Computed values

compound, symmetry, system, method, result, expt.
GaLiSTe, "Cc, no. 9", -, HSE06 hybrid DFT, Debye characteristic temperature from elastic data 248.5 K, -
Mn3Pb, P63/mmc, at 2 GPa, HSE06 hybrid DFT, total magnetic moment per atom 3.20 μB/atom, -
skippenite (Bi2Se2Te), R-3m, +3.6% uniaxial strain along [0001], BEEF-vdW, atomic volume 35.1 Å^3/atom, unstrained Bi2Se2Te (R-3m): volume 29.43 Å³/atom (diffraction)
Sn2HfSSe5, "P3m1, no. 156", "ε_[1-100] = +1.5%, uniaxial", r2SCAN+D3(BJ), ΔE vs. the undeformed cell 1.930 meV/atom; longitudinal stress in uniaxial tension (+) or compression (−) 1.646 GPa, -